{"formula": "LiSrMgSiN3", "sg": "C2/m, No. 12", "xc": "PBEsol", "mean nearest-neighbour (NN) distance of strontium for a coordination number of 4 [Å]": 2.627}
{"formula": "BeO", "sg": "F-43m", "case": "(110) surface, 5.4 Å film", "measured": "bulk BeO (wurtzite, P63mc): band gap = 10.6 eV", "xc": "LDA", "calculated min. direct gap [eV]": 5.669}
{"formula": "Mg2ZrO4", "sg": "Fd-3m, No. 227", "case": "point defect Mg(Zr) (q = 0), 28 atoms per supercell", "xc": "MS-PBEl", "calculated width of the largest electronic gap close to E_F [eV]": 4.374, "calculated HOMO-LUMO energy gap ΔE_HL [eV]": 0.235}
{"formula": "Zr3Nb5C4N4", "sg": "P1, No. 1", "case": "point defect C(N) (q = 0) (site 2 of 4), 32 atoms per supercell", "xc": "r2SCAN+SOC", "electronic DOS in a window of about ±0.4 eV centered on the Fermi energy [states/eV per atom]": 0.320}
{"formula": "(010)-oriented BaPd2Al5 surface", "sg": "Immm, No. 71", "case": "18.3 Å slab", "xc": "HISS", "electronic DOS in a window of about ±0.2 eV centered on the Fermi energy [states/eV per atom]": 0.300}
{"formula": "LiBaBi", "sg": "P4/nmm", "case": "neutral Ba vacancy, 24-atom cell, from the pure elements", "xc": "HSE06", "remark": "doubtful", "energy of formation [eV]": 3.72}
{"formula": "(110)-oriented SrMg2Au surface", "sg": "Cmcm, No. 63", "case": "8.2 Å slab", "xc": "BEEF-vdW", "work function [eV]": 3.64}
{"formula": "Au6Ag5Sn", "case": "thin (010)-oriented layer, ~9 Å slab cut parallel to {11-20} of the hexagonal parent structure, with Li occupying the outermost Ag sites", "xc": "HSE06", "work function [eV]": 3.65}
{"formula": "Y2CrAgC", "sg": "P4/mmm", "xc": "PBEsol", "electronic DOS in a window of about ±0.4 eV centered on the Fermi energy [states/eV per atom]": 0.581, "electron spin polarization in an energy window around E_F [%]": -16.00, "max. atomic spin moment m_s [Bohr magnetons]": 1.955}
{"formula": "cubic CsYbBr3", "xc": "HSE06", "remark": "doubtful: two programs disagree under PBEsol", "calculated width of the largest electronic gap close to E_F [eV]": 2.915, "calculated HOMO-LUMO energy gap ΔE_HL [eV]": 2.915}
{"formula": "CsGaCl3", "sg": "P-1, No. 2", "xc": "PBEsol", "transverse wave speed c_T in a polycrystalline solid [km/s]": 0.982, "Debye temperature derived from elastic moduli [K]": 101.3}
{"formula": "Nb4Mo3Cr", "sg": "P4/mmm, No. 123", "case": "substitutional vanadium impurity at the niobium site (8-fold site), on 1 of 16 sublattice sites", "xc": "PBEsol", "electronic DOS in a window of about ±0.4 eV centered on the Fermi energy [states/eV per atom]": 0.784}